Simulation summary

Compound & Space group & Case & Method & Remark & Result & lab value \\
\hline
BaIrCu(100) surface & C2/m & 15.9 Å thick & hybrid DFT (HSE06) & doubtful: it includes the strain energy of another functional's geometry & surface energy 0.50 J/m2 & - \\
Ge$_3$Si & R3m & indium at the germanium position (site 1 of 6), sublattice concentration 1/24 & DFT (PBEsol) & doubtful & net spin moment of the cell 0.301 μB; largest spin moment on one atom 0.025 μB & - \\
Co$_2$Ag$_2$Cu(001) surface & C2/m & 11.0 Å thick & HSE12s & - & net magnetic moment 0.89 μB/atom & - \\
SrY$_2$Ni$_4$Ga$_2$ & C2/m & - & DFT (r2SCAN) & - & lattice constant a 10.33 Å; lattice constant b 4.104 Å; lattice constant c 7.983 Å & - \\
IrPtNi$_3$Al$_5$(110) surface & P4mm & 6.2 Å thick & HSEsol & - & computed band gap 0.00 eV & - \\
HfSn$_3$O$_8$ & Cm & neutral tin vacancy (site 3 of 3), simulation box of 36 atoms & DFT (r2SCAN) & - & net spin moment of the cell 4 μB; largest spin moment on one atom 0.845 μB & - \\
Sr$_2$AlGeAs & P2$_1$/m & - & WC & - & formation energy -0.79 eV/atom & - \\
LaTa$_2$Fe$_3$(110) surface & P4/mmm & 6.4 Å thick & DFT (r2SCAN) & - & distance between the film's outermost nuclei 5.649 Å & - \\
FeIrB & Fdd2 & neutral carbon in an interstitial position, simulation box of 24 atoms & DFT (r2SCAN) & - & largest shift of a host atom 0.388 Å & - \\
MgAuBiTe$_3$(110) surface & P2$_1$/m & 7.8 Å thick & DFT (r2SCAN) & - & electron affinity 3.92 eV & - \\
D022 VAl$_3$(100) surface & I4/mmm & 5.6 Å thick & DFT (r2SCAN) & doubtful & work function 4.48 eV & - \\
CoCu$_7$Al$_2$ & Pm & - & DFT (PBEsol) & - & computed band gap 0.00 eV & - \\
KCr$_3$O$_8$ & P$\bar{1}$ & neutral chromium vacancy (6-fold site), vs. pure elements, 36 atoms/cell & r2SCAN+rVV10 & - & formation energy 9.17 eV & - \\
Mn2AuC & P63/mmc & neutral C vacancy, 32-atom cell & DFT (PBEsol) & - & density of states within about 0.4 eV of the Fermi level 0.715 states/eV per atom; spin polarisation near the Fermi level -2.97 %; net spin moment of the cell 39.43 μB; largest spin moment on one atom 2.663 μB & - \\
WRu$_3$ & I4/mmm & - & DFT (PBEsol) & - & lowest optical phonon at the zone centre (negative if imaginary) 116.5 cm⁻¹ & - \\
Co3Pt & I4/mmm & (100) surface, 5.4 Å film & hybrid DFT (HSE06) & doubtful: it includes the strain energy of another functional's geometry & surface energy 1.60 J/m2 & - \\
Ca2PbBr6 & P-31m & (10-10) surface, 18.9 Å film & DFT (LDA) & doubtful: it includes the strain energy of another functional's geometry & surface energy 0.44 J/m2 & - \\
KGeF$_3$(100) surface & P2$_1$/m & 13.5 Å thick & SOGGA & doubtful: it includes the strain energy of another functional's geometry & surface energy 0.13 J/m2 & - \\
Sn$_3$Ge$_5$ & Cm & - & WC & - & density of states within about 0.4 eV of the Fermi level 0.088 states/eV per atom & - \\
La$_2$GaAl$_5$(010) surface & Amm2 & 16.5 Å thick & hybrid DFT (HSE06) & - & computed band gap 0.00 eV & - \\
SiGe & P$\bar{4}$m2 & arsenic at the germanium position (next to 4 Si), sublattice concentration 1/32 & hybrid DFT (HSE06) & - & computed widest gap near the Fermi level 0.801 eV; computed gap between filled and empty levels 0.000 eV & Si0.5Ge0.5 (alloy, amorphous): optical gap = 1.43 eV (film, hydrogenated a-Si,Ge:H, about 50 at.% Ge, magnetron sputtered, Tauc plot) \\
Ge & R$\bar{3}$m & - & hybrid DFT (HSE06) & doubtful & volume 19.1 Å³/atom & Ge (Fd-3m): volume = 22.63 Å³/atom (298 K, diffraction) \\
Zn8S5Te3 & P3m1 & Cd substituting for Zn (site 6 of 8), 1 in 32 & B3LYP & - & computed widest gap near the Fermi level 1.439 eV; computed gap between filled and empty levels 1.439 eV & - \\
LaPrRh$_6$B$_4$ & P6/mmm & - & SevenNet-l3i5 (machine-learned potential) & - & formation energy -0.67 eV/atom & - \\
V$_3$Ga$_2$N & P4$_1$32 & fluorine at the nitrogen position, sublattice concentration 1/4 & mBEEF & doubtful: it includes the strain energy of another functional's geometry & substitution energy 1.07 eV & - \\
Yb2CN2O2 & P-3m1 & - & r2SCAN+SOC & - & density of states within about 0.4 eV of the Fermi level 2.492 states/eV per atom & - \\
MnCu$_5$Ge$_2$ & Amm2 & - & SevenNet-0 (machine-learned potential) & not the ground state & transverse speed of sound in a polycrystal 1.172 km/s; elastic Debye temperature 169.5 K & - \\
AgAl₄Cu₄Rh & No. 83 & - & DFT (r2SCAN) & - & density of states within about 0.4 eV of the Fermi level 0.224 states/eV per atom & - \\
Mg$_2$GeO$_4$ & Fddd & - & DFT (r2SCAN) & - & lattice constant a 5.996 Å; lattice constant b 9.602 Å; lattice constant c 10.80 Å & - \\
BiSeBr & P3m1 & freestanding sheet, 1-layer & sX-LDA & - & computed smallest direct gap 2.322 eV; hole mass (harmonic mean over directions) 0.886 m_e & BiSeBr (Pnma): smallest direct gap = 1.54 eV (film, room-temperature photoluminescence peak) \\
ZnGa$_4$As$_4$S(11$\bar{2}$0) surface & R3m & 7.9 Å thick & r2SCAN+D3(BJ)-ATM & - & ionization energy 5.33 eV & - \\
MgNiP(100) surface & P4/nmm & 11.3 Å thick & r2SCAN+rVV10 & - & work function 4.26 eV & - \\